Calculated properties

compound, space group, case, experiment, functional, remark, result
wurtzite aluminum phosphide, -, -, AlP (F-43m): smallest direct gap 3.6 eV (298 K), LDA, -, theoretical lowest direct bandgap 2.338 eV
Al5In3P2As2Sb4, Cm, biaxially strained by +1.6% in the (010) plane, -, PET-OMAD-S (machine-learned potential), -, E(ε) − E(0) 4.456 meV per atom; ⟨σ_∥⟩ (tension positive) 1.658 GPa
cubic strontium stannate, -, -, SrSnO3 (Pnma): volume 13.07 Å³/atom (diffraction), PET-OMat-S+D3(BJ) (machine-learned potential), -, atomic volume 13.7 A^3/atom
Ru4CoNiAl6, Cmmm, biaxially strained by +2% in the (001) plane, -, MACE-MPA-0 (machine-learned potential), -, E(ε) − E(0) 11.01 meV per atom; ⟨σ_∥⟩ (tension positive) 6.593 GPa
GeSi2O6, C2, biaxially strained by +2% in the (001) plane, -, PBEsol, -, atomic volume 13.5 A^3/atom
zinc-blende GaN, F-43m, at 2 GPa, GaN (P63mc) at ambient pressure: volume 11.52 Å³/atom (diffraction), GFN1-xTB (tight binding), -, atomic volume 12.7 A^3/atom
Zr3Si3N8, R3, -0.5% uniaxial strain parallel to [0001], -, MACE-MPA-0+D3(BJ) (machine-learned potential), -, atomic volume 11.5 A^3/atom
Mg2CdHg2Te5, I-4m2, biaxially strained by +3% in the (110) plane, -, PET-MAD-S 1.6 (machine-learned potential), -, atomic volume 35.3 A^3/atom
RuCo2NiSi8, Pmmm, +1.5% biaxial (001) strain at constant perpendicular cell length, -, r²SCAN, -, average DOS within approximately ±0.4 eV of the Fermi level 0.331 states/eV per atom; ⟨σ_∥⟩ (tension positive) 5.806 GPa
Sc4CuAgAl2, P4/mmm, -, -, LDA, -, formation energy -0.36 eV per atom
zinc-blende manganese arsenide, -, -, -, r²SCAN, doubtful: the reference from which the result counts may be unsound, energy relative to the Pnma phase 286.0 meV per atom
PbSe, Pm-3m, -, -, rev-vdW-DF2, doubtful, average DOS within approximately ±0.4 eV of the Fermi level 0.380 states/eV per atom
NbRu3O8, R-3, -, -, MACE-MPA-0 (machine-learned potential), -, K_0 262 GPa
ordered CdS0.5Te0.5, R3m, -, -, Stillinger-Weber (force field), -, atomic volume 29.1 A^3/atom
NaBrF2, R-3m, -, -, PBEsol+D3(BJ), -, directionally averaged hole effective mass (harmonic mean) 2.318 m_e
TaVN2, P-6m2, -, -, PET-OMat-S (machine-learned potential), -, formation energy -1.16 eV per atom